DFT results

Task: estimate the Stillinger-Weber (force field) result for Cd2Hg2SeSTe2 (Pm).
Answer: transverse speed of sound in a polycrystal 1.704 km/s and elastic Debye temperature 183.1 K

Task: estimate the r²SCAN result for CdSeTeZn (I2$_1$2$_1$2$_1$, No. 24) (remark: doubtful).
Answer: mean electronic relative permittivity 7.228, mean lattice thermal conductivity at 300 K 4.512 W/(m K), mean lattice thermal conductivity at 300 K with a single isotope of each element 4.586 W/(m K) and long-wavelength refractive index (mean over directions) 2.689

Q: What does MS-PBEl give for NbRuIr (P63/mmc)?
A: The density of states within about 0.2 eV of the Fermi level is 0.539 states/eV per atom.

Q: What does evGW0@PBEsol give for ordered AlP$_{0.5}$As$_{0.5}$ (I-42d, No. 122)?
A: The computed band gap is 2.26 eV.

Task: estimate the r²SCAN result for H$_6$K$_2$Sn (P-3m1, No. 164).
Answer: static permittivity 8.3

Task: estimate the GGA-PBEsol result for CuSbF6 (R-3).
Answer: net moment 0.01 μB per atom

Q: What does r²SCAN give for CSi2 (C2/m)?
A: The volume is 13.3 Å³ per atom.

Q: What does GGA-PBEsol give for BaCaFeO$_5$Sr (Imm2, No. 44) (under 4 GPa)?
A: The lowest optical phonon at the zone centre (negative if imaginary) is 92.20 cm⁻¹.

Task: estimate the HSE result for KIrS2 (R3m).
Answer: volume 20.1 Å³ per atom

Task: estimate the r²SCAN result for Cs3CdH5 (I4/mcm).
Answer: energy of formation -0.27 eV per atom

Task: estimate the GGA-PBEsol result for GaAl3N4 (R3m) (+1% biaxial strain in the (0001) plane).
Answer: volume 10.9 Å³ per atom

Task: estimate the optB86b-vdW result for SrSn2N2 (R-3m) (on the lattice of CaSn2N2).
Answer: computed smallest direct gap 1.142 eV

Task: estimate the GGA-PBEsol result for PdNiCuIn (I-4m2).
Answer: resistivity at 300 K 4.0 μΩ cm

Task: estimate the QSGW result for ZnSc2HfO6 (R-3).
Answer: computed band gap 7.47 eV

Task: estimate the HSE06+D3 result for ordered SiSe$_{0.5}$S$_{1.5}$ (P-3m1, No. 164).
Answer: computed band gap 1.81 eV

Task: estimate the GGA-PBEsol result for Be$_3$CdS$_3$Se (Pmm2, No. 25) (+1.5% uniaxial strain parallel to [100]).
Answer: lowest optical phonon at the zone centre (negative if imaginary) 65.61 cm⁻¹

Q: What does MACE-MPA-0 (machine-learned potential) give for SbScSr (I4/mmm, No. 139)?
A: The energy of formation is -0.80 eV per atom.

Q: What does HSE06+D3(BJ) give for 4H-S$_2$Sn?
A: The computed band gap is 2.03 eV.
In the lab, it shows a band gap of 2.22 eV (4-layer polytype, optical absorption).

Q: What does HSE give for A15 Cr$_3$Pt (under 3 GPa)?
A: The density of states within about 0.2 eV of the Fermi level is 0.983 states/eV per atom.

Q: What does GGA-PBEsol give for Br$_4$Cl$_4$CsFr$_3$ (Amm2, No. 38)?
A: The bulk modulus is 9 GPa.

Q: What does HSE give for AgFSeSn (P4/nmm, No. 129)?
A: The computed smallest direct gap is 2.018 eV.

Q: What does HSE give for LaCuO3 (R-3c) (+2.4% uniaxial strain along [11-20]) (remark: doubtful: it relaxed to a cell whose proportions differ from the given one's by over 8%)?
A: The computed smallest direct gap is 0.838 eV, the energy relative to the unstrained cell is -42.41 meV/atom and the uniaxial stress, positive in tension is -0.748 GPa.

Q: What does GGA-PBEsol give for Cs3At2IBr3Cl3 (Cm) (remark: doubtful)?
A: The hole mass (harmonic mean over directions) is 1.232 m_e.

Q: What does mBEEF give for C$_3$Nb$_2$V (P-3m1, No. 164)?
A: The density of states within about 0.2 eV of the Fermi level is 0.410 states/eV per atom.

Q: What does r²SCAN give for AsAuBa$_2$ (R-3m, No. 166)?
A: The mean electron mass is 0.31 electron masses.

Q: What does r2SCAN+D3(BJ)-ATM give for TiMo5Si4 (P4/mmm)?
A: The density of states within about 0.2 eV of the Fermi level is 0.805 states/eV per atom.

Task: estimate the rVV10 result for L12 FeCu3 (Pm-3m) (remark: not the ground state).
Answer: elastic constant C12 129.6 GPa, elastic constant C44 30.75 GPa, largest spin moment on one atom 2.609 μB and Poisson's ratio (Hill average) 0.421

Task: estimate the TM result for CuO (P4$_2$/mmc, No. 131) (-2.4% uniaxial strain parallel to [100]).
Answer: density of states within about 0.2 eV of the Fermi level 0.568 states/eV per atom, mean Fermi velocity 2.926 10⁵ m/s, energy relative to the unstrained cell 3.629 meV/atom and uniaxial stress, positive in tension -3.667 GPa

Task: estimate the GGA-PBEsol result for CuPtTi (P4/nmm, No. 129) (remark: without LO-TO splitting).
Answer: top optical phonon 287 cm⁻¹

Task: estimate the HSE result for In$_2$La$_3$Zn (P4/mmm, No. 123) ((001) in-plane biaxial strain of +2.25%).
Answer: computed band gap 0.00 eV

Q: What does SCAN+rVV10 give for Si$_8$TaTi$_3$ (C222, No. 21)?
A: The volume is 14.0 Å³ per atom.

Task: estimate the HSE result for BrClI$_2$K$_2$Mg (Immm, No. 71).
Answer: highest zone-centre vibration of the computed cell 252.6 cm⁻¹